Calculated properties

Within DFT-HSE06, a two-dimensional crystal of HfSSe is found to have a calculated smallest direct gap of 1.455 eV. Within DFT-PBEsol, manganese dioxide in Pa-3 (spins alternating (001) planes) is found to have a calculated smallest direct gap of 0.651 eV. In experiments on MnO2 (β, P42/mnm), the band gap is 0.26 eV. Within GW (G0W0@PBE), wurtzite MgO in P63mc (at 3 GPa) is found to have a calculated smallest direct gap of 5.815 eV. As measured, MgO (cubic, Fm-3m) at ambient pressure has a band gap of 7.5 eV. Within RPBE, Hg3AsSe4I in P63mc (at 4.5 GPa) is found to have a calculated smallest direct gap of 1.603 eV. GaAlSb2 in P-4m2 was studied in DFT-PBEsol, where its calculated smallest direct gap equals 0.547 eV. alumotantite (aluminum tantalate) (+1% biaxial strain in the (010) plane) was studied in DFT-PBE, where its calculated smallest direct gap equals 3.379 eV. Within PBE0@PBE, Mg2Cd3Zn3O8 in P3m1 (+2.4% uniaxial strain along [0001]) is found to have a calculated smallest direct gap of 2.354 eV. Within GW (G0W0@PBE), AlBN2 in P3m1 is found to have a calculated smallest direct gap of 6.642 eV. Within DFT-r2SCAN, YTaO4 in P21 (-1% biaxial strain in the (001) plane) is found to have a calculated smallest direct gap of 3.877 eV. Measurements on unstrained YTaO4 (C2/c) find an optical gap of 5.0 eV (single crystal, absorption edge from Tauc plots of polarized transmittance). Within DFT-r2SCAN, ordered Ga0.5Al0.5N in Cm is found to have a calculated smallest direct gap of 3.229 eV. Within HSE06@PBE, TaNbO5 in Pmc21 (+3% biaxial strain in the (010) plane) is found to have a calculated smallest direct gap of 4.498 eV. Within PBEsol+U, ordered Cd0.5Zn0.5Sn2O5 in Amm2 is found to have a calculated smallest direct gap of 0.900 eV. hafnium diselenide in P-3m1 (on the lattice of HfS2) was studied in vdW-DF2, where its calculated smallest direct gap equals 1.285 eV. When unstrained HfSe2 (1T, P-3m1) is measured, the smallest direct gap is 2.02 eV (reflectivity). Within PBE0@PBE, a sheet of BaIn2Te4 (on the lattice of BaBi2Te4) is found to have a calculated smallest direct gap of 2.054 eV. ordered Hf0.25Zr0.75O2 in R-3m (at 7.5 GPa) was studied in DFT-PBE, where its calculated smallest direct gap equals 3.809 eV. Within PBE+D2, ordered Ge0.25Si0.75 in R3m is found to have a calculated smallest direct gap of 1.030 eV.